Simulation summary

Pd7SeTe8 in C2/m, no. 12, middle pair
functional: r²SCAN+SOC
density of states within about 0.4 eV of the Fermi level: 0.525 states/eV per atom

La3Ru2Sn7 in P2/m, Sb substituting for Sn (site 3 of 4), 1 in 14
functional: HISS
density of states within about 0.4 eV of the Fermi level: 0.455 states/eV per atom

In2La6C in Fm-3m, no. 225, neutral indium self-interstitial, 36-atom cell
functional: HSE06
density of states within about 0.4 eV of the Fermi level: 0.700 states/eV per atom

Fe3LaBa2O9 in P-3m1, no. 164, neutral missing iron atom (site 2 of 2), 45-atom cell
functional: GGA-PBEsol
density of states within about 0.4 eV of the Fermi level: 0.262 states/eV per atom
spin polarisation near the Fermi level: -40.43 %
net spin moment of the cell: 26.42 μB
largest spin moment on one atom: 2.918 μB

NiYO3 in R-3c, no. 167
functional: GGA-PBEsol
density of states within about 0.4 eV of the Fermi level: 0.361 states/eV per atom
largest spin moment on one atom: 0.003 μB
spin polarisation near the Fermi level: -12.32 %
lab value: NiYO3 (monoclinic distorted perovskite, insulating state, P21/c): ordered moment 1.4 μB (powder, for Ni)

A15 Mo3Si, strontium substituting for molybdenum, 1 in 24
functional: HSEsol
density of states within about 0.4 eV of the Fermi level: 0.395 states/eV per atom

PdHf4 in I4/mmm, no. 139, zirconium substituting for hafnium (13-fold site), 1 in 20
functional: GGA-PBEsol
density of states within about 0.4 eV of the Fermi level: 1.011 states/eV per atom

Sn3SiGe4 in Amm2, no. 38, neutral missing tin atom (next to 2 Ge, 1 Si and 1 Sn), 32-atom cell
functional: HSE12s
remark: doubtful: a label or description may not fit the structure that was computed
density of states within about 0.4 eV of the Fermi level: 0.175 states/eV per atom

Pd6ScSb in P4/mmm, no. 123, neutral oxygen at an interstitial site, 32-atom cell
functional: r²SCAN
density of states within about 0.4 eV of the Fermi level: 0.403 states/eV per atom

ZrHfSe2Te2 in P-3m1, no. 164, antimony substituting for selenium (next to 3 Hf), 1 in 16
functional: HISS
density of states within about 0.4 eV of the Fermi level: 0.112 states/eV per atom

Nb2TaCN2 in P3m1, no. 156, neutral missing carbon atom (site 1 of 2), 48-atom cell
functional: r²SCAN
density of states within about 0.4 eV of the Fermi level: 0.312 states/eV per atom

TiSe in P-6m2, no. 187
functional: HISS
density of states within about 0.4 eV of the Fermi level: 0.144 states/eV per atom

Co2FeW in P4/mmm, no. 123, ruthenium substituting for iron, 1 in 8
functional: GGA-PBEsol
density of states within about 0.4 eV of the Fermi level: 0.970 states/eV per atom

Zr3VIn2C2 in P3m1
functional: HSE06
remark: doubtful: a missing or small moment may come from starting with too little spin, or none
density of states within about 0.4 eV of the Fermi level: 0.307 states/eV per atom

Zr5S8 in R-3m, no. 166, neutral missing sulfur atom (4-fold site), 26-atom cell
functional: r²SCAN
density of states within about 0.4 eV of the Fermi level: 0.374 states/eV per atom

Au5YMg4 in P4/mmm, no. 123, aluminum substituting for magnesium (next to 8 Au and 6 Mg), 1 in 16
functional: r²SCAN
density of states within about 0.4 eV of the Fermi level: 0.347 states/eV per atom